{"formula": "triclinic Pr₂B₄O₈ICl", "sg": "P1, No. 1", "xc": "r2SCAN+rVV10", "bulk modulus [GPa]": 45}
{"formula": "trigonal HgNi₃O₄", "sg": "P3̄m1, No. 164", "xc": "r2SCAN+U", "bulk modulus [GPa]": 171}
{"formula": "monoclinic AlBO₃", "sg": "P2₁/c, No. 14", "xc": "r2SCAN", "bulk modulus [GPa]": 247, "experiment": "AlBO3 (R-3c): bulk modulus = 207.2 GPa (synchrotron powder XRD in a diamond anvil cell at room temperature)"}
{"formula": "orthorhombic Th₂CoNi₉", "sg": "Immm, No. 71", "xc": "r2SCAN", "bulk modulus [GPa]": 171}
{"formula": "cubic Ti₃Ni₈Zn₅", "sg": "Pm3̄m, No. 221", "xc": "PBEsol", "bulk modulus [GPa]": 178}
{"formula": "triclinic RhBi₂", "sg": "P1̄, No. 2", "xc": "r2SCAN+rVV10", "bulk modulus [GPa]": 48}
{"formula": "tetragonal LiVO₂", "sg": "I4₁/amd, No. 141", "xc": "r2SCAN+U", "bulk modulus [GPa]": 156}
{"formula": "Mn5CoGe2", "sg": "Amm2", "xc": "r2SCAN", "bulk modulus [GPa]": 96}
{"formula": "cubic FeNi", "sg": "Fd3̄m, No. 227", "xc": "PBEsol", "bulk modulus [GPa]": 208}
{"formula": "rhombohedral Ti₃Mo₁₈Re₆Se₃₂", "sg": "R3, No. 146", "xc": "PBEsol", "bulk modulus [GPa]": 54}
{"formula": "hexagonal GaSn₄Sb", "sg": "P6₃mc, No. 186", "xc": "r2SCAN+rVV10", "bulk modulus [GPa]": 47}
{"formula": "CrO(PO4)", "sg": "Pnma", "xc": "r2SCAN+U", "bulk modulus [GPa]": 40}
{"formula": "monoclinic Na₃BO₃", "sg": "P2₁/c, No. 14", "xc": "r2SCAN", "bulk modulus [GPa]": 57}
{"formula": "orthorhombic VRu₃Rh₂Ir₂", "sg": "Fmmm, No. 69", "xc": "r2SCAN", "bulk modulus [GPa]": 324}
{"formula": "alpha-Ti₃SiC₂", "xc": "r2SCAN", "bulk modulus [GPa]": 193, "experiment": "bulk modulus = 185.6 GPa"}
{"formula": "cubic AgGaSn₇", "sg": "P4̄3m, No. 215", "xc": "r2SCAN+rVV10", "bulk modulus [GPa]": 48}
{"formula": "monoclinic Ca₂La₇Ni₃N₉", "sg": "C2/m, No. 12", "xc": "r2SCAN", "bulk modulus [GPa]": 117}
{"formula": "Y7Mg2H10", "sg": "I4/mmm", "xc": "r2SCAN", "bulk modulus [GPa]": 62}
{"formula": "tetragonal Ti₅V₂FeC₈", "sg": "I4/mmm, No. 139", "xc": "r2SCAN", "bulk modulus [GPa]": 275}
{"formula": "tetragonal Ti₂Co₂NiCuZnIn", "sg": "P4/nmm, No. 129", "xc": "r2SCAN", "bulk modulus [GPa]": 151}
{"formula": "trigonal SrGeIrO₆", "sg": "P312, No. 149", "xc": "r2SCAN", "bulk modulus [GPa]": 112}
{"formula": "tetragonal Ba₃Fe₂Sc₂GePO₅", "sg": "I4mm, No. 107", "xc": "r2SCAN", "bulk modulus [GPa]": 87}
{"formula": "hexagonal YFe₃Si₂", "sg": "P6/mmm, No. 191", "xc": "r2SCAN", "bulk modulus [GPa]": 139}
{"formula": "LaNiO3", "sg": "R-3c", "xc": "r2SCAN", "bulk modulus [GPa]": 186, "experiment": "bulk modulus = 188 GPa (powder, room-temperature measurement)"}
{"formula": "rhombohedral Cd₃IrO₆", "sg": "R3̄, No. 148", "xc": "r2SCAN", "bulk modulus [GPa]": 128}
{"formula": "hexagonal Ti₆Cr₆SnGe₅", "sg": "P6̄2m, No. 189", "xc": "r2SCAN", "bulk modulus [GPa]": 117}
{"formula": "monoclinic Al₃Sn₂F₁₇", "sg": "C2/m, No. 12", "xc": "r2SCAN", "bulk modulus [GPa]": 104}
{"formula": "orthorhombic ordered Rb₀.₅Li₀.₅Cl", "sg": "Cmcm, No. 63", "xc": "r2SCAN", "bulk modulus [GPa]": 20}
{"formula": "orthorhombic Fe₂Ni", "sg": "Pnma, No. 62", "xc": "r2SCAN", "bulk modulus [GPa]": 184, "experiment": "Fe2Ni (alloy, Fm-3m): bulk modulus = 101.6 GPa (298 K, adiabatic)"}
{"formula": "inverse spinel MgIn₂S₄", "sg": "Imma, No. 74", "xc": "r2SCAN", "bulk modulus [GPa]": 74}
{"formula": "Fe2Rh3Si", "sg": "R-3m", "xc": "r2SCAN", "bulk modulus [GPa]": 212}
{"formula": "cubic Nb₄Fe₃Ge", "sg": "Im3̄m, No. 229", "xc": "r2SCAN", "bulk modulus [GPa]": 181}